Computed values

C2H7N3S (P21/c) by hybrid DFT (HSE06) -> calculated energy band gap 5.0 eV
Ba1 H6 O6 Sn1 (P2_1/c) by hybrid DFT (HSE06) -> calculated energy band gap 5.7 eV
ordered TlI0.6Br0.4 (C2/m) by hybrid DFT (HSE06) -> calculated energy band gap 2.6 eV
Fr2 I6 Li1 Y1 (Fm-3m) by hybrid DFT (HSE06) -> calculated energy band gap 4.0 eV
C18H12N2O2 (P-1) by hybrid DFT (HSE06) -> calculated energy band gap 1.8 eV; vs lab value: C18H12N2O2 (P-1): optical gap 2.1 eV (film, UV-Vis absorption onset)
As1 Au1 Sr2 (Amm2) by hybrid DFT (HSE06) -> calculated energy band gap 0.1 eV
Cs2 Np1 Pu2 Se6 (C2/m) by r2SCAN+rVV10 -> calculated energy band gap 0.6 eV
La2 N5 Nb1 Ti1 (Cmc2_1) by DFT (r2SCAN) -> calculated energy band gap 0.6 eV
Br3 Li1 Na2 (C2/m) by hybrid DFT (HSE06) -> calculated energy band gap 5.7 eV
Ir9 Mn2 Zn1 (P4/mmm) by DFT (r2SCAN) -> calculated energy band gap 0.0 eV
minium (Pb3O4) by hybrid DFT (HSE06) -> calculated energy band gap 2.1 eV; vs lab value: band gap 2.14 eV (red lead)
C1 S2 Y3 (C2/m) by hybrid DFT (HSE06) -> calculated energy band gap 0.0 eV